First-principles data

compound, symmetry, case, method, volume [Å³/atom], measured
Hf3Te4S, P-3m1, -, r2SCAN+rVV10, 27, -
CuFe₅O₈, "F4̄3m, No. 216", -, r2SCAN+U, 11, -
Ag2PdCl5, P-1, -, DFT-r2SCAN, 23, -
CsTlTiO4, I-4, -, DFT-PBE, 23, -
Tl₂Mn(TeO₃)₂, "R3̄m, No. 166", -, DFT-r2SCAN, 18, -
LaAlN₂, "I4̄2d, No. 122", -, r2SCAN+rVV10, 14, -
SrGaN, "P4/nmm, No. 129", -, DFT-r2SCAN, 19, -
VPt, "Pm3̄m, No. 221", -, DFT-PBE, 15, VPt (P4/mmm): volume 14.08 Å³/atom (diffraction)
HoCrTeO₆, "P3̄1c, No. 163", -, r2SCAN+U, 12, -
AgPdCrF6, F-43m, -, r2SCAN+U, 15, -
ordered Cs₃.₅K₃.₅AsTe₂, "P3m1, No. 156", -, DFT-PBE, 51, -
CaSO₄ (calcium sulfate), "Cmcm, No. 63", no spin, DFT-PBE, 13, CaSO4 (Cmcm): volume 12.76 Å³/atom (diffraction)
CsLuO₂, "R3̄m, No. 166", -, DFT-r2SCAN, 18, -
LiZn2AlTe4, I-42m, -, r2SCAN+rVV10, 29, -
ThSbTe, "P4/nmm, No. 129", -, DFT-PBE, 30, -
Na2LiAs, P63/mmc, -, DFT-r2SCAN, 21, -